Relaxed structures from a DFT study of Gd on Nb's site in Nb2O5 (C2/c)

They can include metastable forms and reference structures, such as a clean host or a free molecule. Learned potentials proposed many of the starting structures, and made any amorphous part.

A periodic cell (GdNb19O50), relaxed in r2SCAN with forces of up to 0.18 eV/Å left:
70
Lattice="6.3972 -7.3394 0.0298 -7.8231 -2.4465 5.3619 -4.9713 -7.3394 -5.4214" pbc="T T T"
Nb -3.53 -11.033 -4.101
Gd -3.528 -6.196 -4.058
Nb -0.737 -13.616 -4.039
O -5.514 -7.08 -4.036
O -1.748 -10.157 -3.388
O -1.801 -15.006 -3.286
O -4.247 -9.495 -2.933
O 2.063 -11.811 -2.839
O -0.663 -12.438 -2.597
O -7.11 -10.023 -2.529
O -0.732 -7.603 -2.504
O -3.261 -11.912 -2.07
O 3.194 -9.375 -1.965
O -3.243 -6.991 -1.888
O -6.057 -12.517 -1.55
Nb -4.31 -13.345 -1.376
Nb -1.372 -10.985 -1.405
Nb -4.269 -8.54 -1.366
Nb 2.155 -10.925 -1.311
O 0.349 -10.179 -1.275
Nb -7.845 -8.535 -1.327
O -6.077 -7.797 -1.329
Nb -1.428 -6.052 -1.308
Nb 2.153 -6.048 -1.34
O 0.379 -5.345 -1.294
O -8.825 -12.015 -0.743
O -2.462 -9.462 -0.727
O 3.993 -6.908 -0.671
O -2.449 -4.506 -0.663
O -2.74 -14.496 -0.581
O -5.728 -14.722 -0.328
O -4.967 -10.077 -0.189
O -4.98 -5.161 -0.217
O 1.37 -2.755 -0.233
O 1.487 -7.566 -0.109
O -7.101 -14.377 -0.034
O -1.46 -12.04 0.088
O -7.755 -9.551 0.169
O -1.383 -7.082 0.2
O -1.421 -2.146 0.164
O -10.198 -10.324 0.503
O 2.595 -5.135 0.619
O -3.994 -12.632 0.682
O -3.956 -7.723 0.674
O -3.93 -2.771 0.741
O -6.749 -11.804 1.305
Nb -8.549 -11.053 1.34
O -0.364 -9.394 1.336
Nb -2.153 -8.647 1.282
O -6.79 -6.902 1.268
Nb -5.019 -6.185 1.283
Nb -8.574 -6.137 1.344
O -0.339 -4.424 1.313
Nb -2.103 -3.638 1.332
Nb -5.002 -11.058 1.354
Nb 1.376 -8.611 1.394
O -3.11 -5.256 1.931
O -3.167 -10.163 2.007
O -9.465 -7.641 2.105
O -5.706 -9.519 2.508
O -5.634 -4.67 2.476
O 0.652 -7.106 2.578
O -2.131 -7.646 2.797
O -8.48 -5.096 2.842
O -4.622 -6.992 3.325
O -4.652 -2.125 3.367
Nb -2.817 -5.992 3.809
Nb -2.823 -10.916 4.024
Nb -5.674 -3.661 4.026
O -1.026 -10.201 4.073

A periodic cell (GdNb47O120), relaxed in r2SCAN:
168
Lattice="-12.7944 0 -0.0595 -3.5454 7.3394 -10.813 -3.5454 -7.3394 -10.813" pbc="T T T"
O -7.631 0.279 -20.268
O -10.292 -0.362 -19.583
O -12.812 0.264 -19.158
O -15.659 -0.283 -18.792
O -11.76 -2.1 -18.273
O -18.149 0.367 -18.179
Nb -9.939 -1.207 -17.578
Nb -6.372 -1.179 -17.584
O -8.169 -0.464 -17.557
Nb -16.333 1.31 -17.621
Nb -12.755 1.268 -17.632
O -14.536 1.993 -17.582
O -17.367 -2.084 -16.974
O -10.974 0.341 -16.955
O -17.355 2.829 -16.94
O -13.498 -0.289 -16.485
O -7.106 -2.729 -16.431
O -7.087 2.181 -16.405
O -16.299 0.304 -16.066
O -9.929 2.689 -16.098
O -9.947 -2.185 -16.04
O -12.473 -2.812 -15.575
O -12.449 2.057 -15.584
O -6.061 -0.364 -15.526
O -15.268 -2.003 -14.98
Nb -17.016 -1.191 -14.976
O -8.899 -4.458 -14.897
Nb -10.692 -3.729 -14.898
Nb -7.131 -3.726 -14.911
Nb -13.492 -1.255 -14.949
O -8.859 0.44 -14.897
Nb -10.644 1.169 -14.932
Nb -7.082 1.188 -14.884
O -15.272 2.889 -14.921
Nb -17.046 3.644 -14.901
Nb -13.481 3.604 -14.936
O -5.272 -2.795 -14.263
O -11.687 -0.379 -14.26
O -11.656 4.493 -14.274
O -5.273 2.093 -14.204
O -14.215 0.259 -13.761
O -14.173 5.116 -13.781
O -14.242 -4.642 -13.709
O -7.796 -2.169 -13.725
O -7.789 2.725 -13.716
O -17.068 -5.137 -13.468
O -10.672 -2.735 -13.368
O -17.05 -0.265 -13.406
O -10.621 2.135 -13.387
O -17.025 4.64 -13.368
O -6.769 -4.509 -12.86
O -13.218 -2.104 -12.897
O -13.152 2.762 -12.891
O -6.769 0.354 -12.833
O -6.766 5.278 -12.815
Nb -4.977 -3.486 -12.385
O -16.026 -2.725 -12.394
Nb -11.408 -6.114 -12.193
Nb -7.825 -6.038 -12.188
O -9.632 -5.339 -12.199
Nb -14.264 -3.567 -12.235
Nb -11.372 -1.167 -12.239
Nb -7.819 -1.167 -12.194
O -9.597 -0.432 -12.204
Nb -14.189 1.251 -12.226
Nb -4.967 1.272 -12.173
O -15.975 1.985 -12.224
Nb -11.337 3.662 -12.215
Nb -7.781 3.723 -12.187
O -9.564 4.43 -12.203
Nb -14.173 6.091 -12.221
Nb -4.948 6.184 -12.153
O -12.398 0.343 -11.56
O -12.345 5.18 -11.615
O -12.677 -4.705 -11.456
O -6.015 -2.131 -11.5
O -5.989 2.808 -11.514
O -15.705 -4.924 -11.179
O -14.925 4.534 -11.099
O -8.554 -2.685 -11.035
O -14.904 -0.291 -11.05
O -8.514 2.171 -11.025
O -8.478 7.111 -10.995
O -4.286 -4.588 -10.831
O -11.313 -7.087 -10.671
O -11.406 -2.218 -10.746
O -11.346 2.686 -10.67
O -4.962 0.273 -10.646
O -4.981 5.162 -10.647
O -13.754 6.785 -10.307
O -7.375 -5.128 -10.238
O -13.937 -2.854 -10.181
O -7.481 -0.356 -10.158
O -13.882 2.068 -10.175
O -7.488 4.535 -10.14
O -10.292 5.307 -9.553
Nb -5.712 -6.263 -9.483
Gd -14.889 -6.19 -9.546
O -10.294 -4.426 -9.536
Nb -12.091 -3.695 -9.495
Nb -8.515 -3.69 -9.508
O -3.904 -1.976 -9.472
Nb -14.913 -1.264 -9.506
Nb -5.685 -1.237 -9.458
O -10.294 0.432 -9.504
Nb -12.078 1.177 -9.498
Nb -8.519 1.18 -9.497
O -3.907 2.896 -9.459
Nb -14.912 3.61 -9.53
Nb -5.691 3.623 -9.471
Nb -12.111 6.048 -9.5
Nb -8.554 6.054 -9.493
O -13.104 -0.366 -8.861
O -13.095 4.482 -8.859
O -6.714 -2.774 -8.826
O -6.713 2.085 -8.82
O -12.997 -5.205 -8.738
O -2.91 -4.487 -8.269
O -9.233 -2.162 -8.348
O -2.845 0.285 -8.309
O -9.244 2.707 -8.329
O -2.796 5.192 -8.327
O -5.655 -5.103 -8.024
O -12.049 -2.68 -7.986
O -12.074 2.145 -7.957
O -5.658 -0.267 -7.922
O -5.674 4.612 -7.936
O -8.207 -4.54 -7.492
O -14.577 -2.053 -7.469
O -8.194 0.353 -7.452
O -14.607 2.803 -7.475
Nb -6.358 -3.647 -6.82
Nb -12.785 -1.171 -6.799
Nb -9.212 -1.198 -6.796
O -10.994 -0.453 -6.791
Nb -6.412 1.263 -6.767
Nb -2.845 1.265 -6.771
O -4.625 1.999 -6.766
Nb -12.807 3.707 -6.814
Nb -9.243 3.704 -6.801
O -11.02 4.439 -6.831
Nb -2.827 -3.593 -6.742
O -4.623 -2.851 -6.713
O -13.822 0.373 -6.164
O -7.421 -2.105 -6.129
O -7.437 2.804 -6.121
O -9.944 -2.748 -5.656
O -3.536 -0.273 -5.593
O -9.959 2.176 -5.616
O -12.781 -2.16 -5.266
O -12.785 2.719 -5.287
O -6.398 0.273 -5.238
O -8.923 -0.366 -4.753
O -2.504 -2.785 -4.657
O -2.534 2.093 -4.734
Nb -7.122 -1.289 -4.088
O -11.736 0.431 -4.109
Nb -13.517 1.167 -4.144
Nb -9.958 1.166 -4.093
O -5.327 -1.981 -4.046
Nb -3.541 -1.255 -4.05
O -1.735 -0.355 -3.376
O -8.172 2.088 -3.411
O -4.264 0.298 -2.897
O -7.145 -0.284 -2.548
O -9.65 0.326 -2.075
O -12.394 -0.459 -1.368
O -2.429 0.424 -0.715

A periodic cell (GdNb19O50), relaxed in HSE06 with forces of up to 0.37 eV/Å left:
70
Lattice="6.3972 -7.3394 0.0298 -7.8231 -2.4465 5.3619 -4.9713 -7.3394 -5.4214" pbc="T T T"
Nb -3.516 -11.022 -4.08
Nb -0.785 -13.615 -4.031
O -5.57 -7.007 -4.025
Gd -3.528 -6.21 -4.046
O -1.738 -10.138 -3.386
O -1.806 -15.003 -3.271
O -4.21 -9.498 -2.867
O 2.078 -11.835 -2.752
O -0.723 -12.437 -2.629
O -7.14 -10.012 -2.6
O -0.785 -7.582 -2.598
O -3.286 -11.932 -2.076
O 3.194 -9.406 -1.972
O -3.254 -7.026 -1.882
O -6.043 -12.568 -1.576
Nb -4.294 -13.351 -1.375
Nb -1.379 -10.996 -1.414
Nb 2.165 -10.931 -1.281
O 0.345 -10.273 -1.272
Nb -4.251 -8.555 -1.339
Nb -7.858 -8.547 -1.347
O -6.078 -7.904 -1.328
Nb -1.433 -6.057 -1.327
Nb 2.175 -6.051 -1.322
O 0.382 -5.45 -1.299
O -8.793 -12.045 -0.76
O -2.454 -9.486 -0.714
O 3.986 -6.942 -0.655
O -2.439 -4.535 -0.662
O -2.711 -14.493 -0.588
O -5.719 -14.702 -0.302
O 1.422 -2.748 -0.168
O -7.098 -14.389 -0.099
O -4.933 -10.064 -0.115
O -4.941 -5.147 -0.134
O -1.49 -12.041 0.033
O 1.512 -7.559 -0.047
O -7.799 -9.568 0.095
O -1.419 -7.089 0.126
O -1.454 -2.155 0.1
O -10.185 -10.342 0.472
O 2.555 -5.132 0.627
O -4.001 -12.608 0.673
O -3.959 -7.697 0.674
O -3.936 -2.741 0.732
O -6.737 -11.706 1.322
Nb -8.562 -11.056 1.315
O -0.362 -9.287 1.331
Nb -2.165 -8.635 1.269
O -6.783 -6.807 1.274
Nb -5.009 -6.181 1.309
Nb -8.585 -6.123 1.323
O -0.34 -4.308 1.308
Nb -2.117 -3.626 1.314
Nb -4.981 -11.052 1.375
Nb 1.39 -8.596 1.407
O -3.095 -5.226 1.949
O -3.159 -10.123 2.021
O -9.455 -7.597 2.104
O -5.604 -4.697 2.538
O -5.663 -9.531 2.581
O 0.687 -7.104 2.627
O -2.135 -7.614 2.72
O -8.524 -5.071 2.766
O -4.607 -7.023 3.336
O -4.669 -2.152 3.367
Nb -2.797 -5.98 3.783
Nb -2.844 -10.925 4.013
Nb -5.664 -3.674 4.031
O -1.029 -10.307 4.072

A periodic cell (GdNb19O50), relaxed in DD-RSH-CAM with forces of up to 0.20 eV/Å left:
70
Lattice="6.3972 -7.3394 0.0298 -7.8231 -2.4465 5.3619 -4.9713 -7.3394 -5.4214" pbc="T T T"
Nb -3.512 -11.01 -4.07
Nb -0.817 -13.622 -4.026
O -5.599 -6.974 -4.029
Gd -3.538 -6.214 -4.041
O -1.734 -10.13 -3.382
O -1.811 -15.009 -3.262
O -4.195 -9.501 -2.849
O 2.088 -11.845 -2.725
O -0.751 -12.437 -2.642
O -7.155 -10.009 -2.618
O -0.811 -7.572 -2.628
O -3.291 -11.936 -2.086
O 3.194 -9.416 -1.977
O -3.262 -7.04 -1.876
O -6.033 -12.59 -1.588
Nb -4.287 -13.353 -1.378
Nb -1.378 -11.003 -1.419
Nb -7.859 -8.559 -1.352
Nb 2.171 -10.939 -1.269
O 0.346 -10.31 -1.268
Nb -4.247 -8.564 -1.325
O -6.08 -7.945 -1.326
Nb -1.438 -6.064 -1.336
Nb 2.182 -6.057 -1.315
O 0.378 -5.492 -1.303
O -8.778 -12.057 -0.756
O -2.452 -9.495 -0.707
O -2.436 -4.543 -0.658
O -2.691 -14.484 -0.592
O 3.982 -6.95 -0.643
O -5.708 -14.693 -0.305
O 1.446 -2.748 -0.153
O -7.061 -14.378 -0.132
O -4.917 -10.058 -0.091
O -4.923 -5.137 -0.107
O -1.505 -12.041 0.016
O 1.524 -7.555 -0.022
O -7.815 -9.578 0.079
O -1.435 -7.096 0.101
O -1.47 -2.156 0.08
O -10.181 -10.347 0.461
O 2.544 -5.131 0.628
O -4.001 -12.599 0.664
O -3.963 -7.686 0.673
O -3.938 -2.733 0.727
O -6.732 -11.666 1.332
Nb -8.562 -11.055 1.304
O -0.37 -9.252 1.328
Nb -2.176 -8.624 1.266
O -6.781 -6.769 1.276
Nb -5.007 -6.173 1.323
Nb -8.591 -6.116 1.313
O -0.339 -4.263 1.305
Nb -2.12 -3.618 1.305
Nb -4.976 -11.048 1.384
Nb 1.385 -8.596 1.412
O -3.159 -10.105 2.031
O -3.084 -5.213 1.96
O -9.454 -7.578 2.1
O -5.645 -9.539 2.605
O 0.703 -7.112 2.642
O -5.585 -4.71 2.559
O -2.142 -7.596 2.7
O -8.544 -5.06 2.742
O -4.606 -7.036 3.34
O -4.673 -2.163 3.364
Nb -2.787 -5.979 3.778
Nb -2.852 -10.933 4.002
Nb -5.662 -3.681 4.037
O -1.032 -10.348 4.072
